Simulation summary

With DFT-PBEsol, we obtain for NaNbO3 (space group R3c) a maximum longitudinal piezoelectric constant e33 of 6.18 C/m², a maximum longitudinal piezoelectric coefficient d33 of 89.5 pC/N, a g33,max of 81.2 mV m/N, a highest piezoelectric charge constant in shear of 179.8 pC/N, a hydrostatic piezoelectric charge coefficient of 14.3 pC/N and a maximum electromechanical coupling coefficient k_t² of 34.6 %.
With r²SCAN+rVV10, we obtain for InSbTe (space group #164) a net magnetization of 0.00 μ_B/atom.
Calculations on Ni3ZnGaGe (space group P-6m2) (spin-orbit: if heavy) with phonons alone in r²SCAN, at 300 K yield a phonon-limited electrical resistivity at 300 K (r2SCAN, including any spin-orbit correction) of 8.97 μΩ·cm and a conduction-electron mean free path at 300 K calculated with r2SCAN plus any correction for spin-orbit interaction of 11.6 nm.
Calculations on ZnBe2S3 (space group #36) (temperature: 300) with Boltzmann equation in PET-MAD, on a structure that the potential relaxed and DFT didn't yield an average lattice thermal conductivity at 300 K from the Boltzmann transport equation with a machine-learned potential of 22.21 W/m·K, a maximum directional lattice thermal conductivity κ_lat at T = 300 K (BTE with MLIP force constants) of 24.14 W/m·K, a smallest principal value of the MLIP-based BTE lattice thermal conductivity tensor at 300 K of 20.10 W/m·K, a ratio of largest to smallest principal lattice thermal conductivity at 300 K from the phonon Boltzmann equation with a machine-learnt potential of 1.20, an isotopically pure mean κL at 300 K (MLIP, BTE) of 23.12 W/m·K and a MLIP-BTE average phonon linewidth normalized by frequency at 300 K of 0.60 %.
Calculations on HfTeS (space group #12) (temperature: 300, bands: hse06, doping: 20) with Boltzmann transport in two models of scattering (r²SCAN's bands fitted to HSE06's, with spin-orbit coupling) yield a dual-sign Seebeck coefficient at 300 K of 13 μV K⁻¹.
Calculations on a (110)-oriented surface of Zn2AsCl (space group #122) with r²SCAN+rVV10 yield a surface formation energy of 0.48 J/m^2.
With r²SCAN+rVV10, we obtain for ZnRu2Te5 (space group #44) a V/N of 24.1 Å³ per atom.
Calculations on Cu3VTeS3 (space group R3m) with DFT-r2SCAN yield a ΔHf of -0.62 eV atom⁻¹.
Calculations on Rb2NiZn6 (space group #150) with DFT-PBEsol yield a ΔHf of -0.06 eV atom⁻¹.
Calculations on NiPd4O5 (space group #40) with r²SCAN+U yield a ρ_calc of 7.70 g/cm³.
With r²SCAN+rVV10, we obtain for the (010) surface of OsAlP (space group Aea2) an E_vac − EF of 4.44 eV.
Calculations on KTl2La3Se6 (space group #164) with DFT-r2SCAN yield a calculated VBM–CBM gap of 2.11 eV.
Calculations on Gd2O2Te (space group #139) (temperature: 300) with Boltzmann equation in PET-OMat, on a structure that the potential relaxed and DFT didn't yield an average lattice thermal conductivity at 300 K from the Boltzmann transport equation with a machine-learned potential of 9.07 W/m·K, a maximum directional lattice thermal conductivity κ_lat at T = 300 K (BTE with MLIP force constants) of 11.67 W/m·K, a smallest principal value of the MLIP-based BTE lattice thermal conductivity tensor at 300 K of 3.86 W/m·K, a ratio of largest to smallest principal lattice thermal conductivity at 300 K from the phonon Boltzmann equation with a machine-learnt potential of 3.02, an isotopically pure mean κL at 300 K (MLIP, BTE) of 9.28 W/m·K and a MLIP-BTE average phonon linewidth normalized by frequency at 300 K of 1.26 %.
Calculations on Cs6Cd6Te11 (space group #55) with r²SCAN+rVV10 yield a net magnetization of 0.00 μ_B/atom.
Calculations on CaFe2As2 (space group #164) with DFT-r2SCAN yield a ΔHf of -0.58 eV atom⁻¹.
With r²SCAN+rVV10, we obtain for Lu2AgAsTe2 (space group #166) a ΔHf of -1.21 eV atom⁻¹.
Calculations on the (10-14) surface of Ti3Mo4C7 (space group R-3m) with DFT-r2SCAN yield an E_vac − EF of 4.53 eV.
Calculations on Ba3SiTe5 (space group #62) with r²SCAN+rVV10 yield a net magnetization of 0.00 μ_B/atom.
With DFT-r2SCAN, we obtain for CuNb2BSe2 (space group #156) (spin-orbit: if heavy) a logarithmic average phonon frequency ω_log of 21.3 meV and a λep⟨(ħω)²⟩ in r²SCAN, including any correction for spin–orbit coupling of 200 meV².
With perturbation theory (r²SCAN), we obtain for half-Heusler TiNiSi (temperature: 300, bands: hse06, carriers: holes, doping: 19) an ε∞ used in AMSET of 19.3.
With DD-r²SCANH with spin-orbit coupling, we obtain for Hf(CN2)2 (space group #60) a calculated VBM–CBM gap of 4.99 eV.
With r²SCAN, for the best-conducting or the mean polarisation, we obtain for Zr9Ru (space group #83) (remark: above a zero of ε1 at 2.21 eV that is too damped to count) a lowest plasmon resonance energy (max-conductivity or avg. polarization) of 16.34 eV.
With DFT-r2SCAN, we obtain for Ca3Ta2Si (space group #129) a net magnetization of 0.00 μ_B/atom.
With r²SCAN+rVV10, we obtain for LiBiSe2 (space group #156) a bulk modulus of 39 GPa.
Calculations on BeCr2O4 (space group #227) (temperature: 300) with Boltzmann equation in PET-OMat, on a structure that the potential relaxed and DFT didn't (remark: without scattering by spins) yield an average lattice thermal conductivity at 300 K from the Boltzmann transport equation with a machine-learned potential of 29.55 W/m·K, a maximum directional lattice thermal conductivity κ_lat at T = 300 K (BTE with MLIP force constants) of 29.55 W/m·K, a smallest principal value of the MLIP-based BTE lattice thermal conductivity tensor at 300 K of 29.55 W/m·K, a ratio of largest to smallest principal lattice thermal conductivity at 300 K from the phonon Boltzmann equation with a machine-learnt potential of 1.00, an isotopically pure mean κL at 300 K (MLIP, BTE) of 30.57 W/m·K and a MLIP lattice thermal conductivity in the a direction at 300 K from the phonon BTE of 29.55 W/m·K.
With DFT-HSE06, we obtain for AlN (space group #55) a calculated direct gap Eg^dir of 5.49 eV. Measurements on AlN (F-43m) find a smallest direct gap of 5.93 eV (film, spectroscopic ellipsometry).
Calculations on ScSe2 (space group #62) with DFT-HSE06 yield a calculated direct gap Eg^dir of 1.92 eV.
Calculations on Li2Sc2MgTi2B12 (space group #160) with linear response in r²SCAN yield a λe-ph of 0.36.
Calculations on a (104)-oriented surface of Rb3Zn4As4Br (space group #123) with DFT-PBEsol yield an E_vac − EF of 3.92 eV.
Calculations on Zr6Re2Os (space group Cmcm) with DFT-r2SCAN yield a ρ_calc of 10.46 g/cm³, a formation energy ΔEcp relative to the most competing phases of 22 meV/atom, a cohesion energy of 6.60 eV atom⁻¹ and a density of states at the Fermi energy of 0.56 per eV per atom.
With DFT-r2SCAN, we obtain for LiAlGe2Si5As2 (space group #12) a bulk modulus of 64 GPa.
Calculations on a (01-13)-oriented surface of La3Sc3Sb5Te (space group #156) with DFT-r2SCAN yield a surface formation energy of 0.65 J/m^2.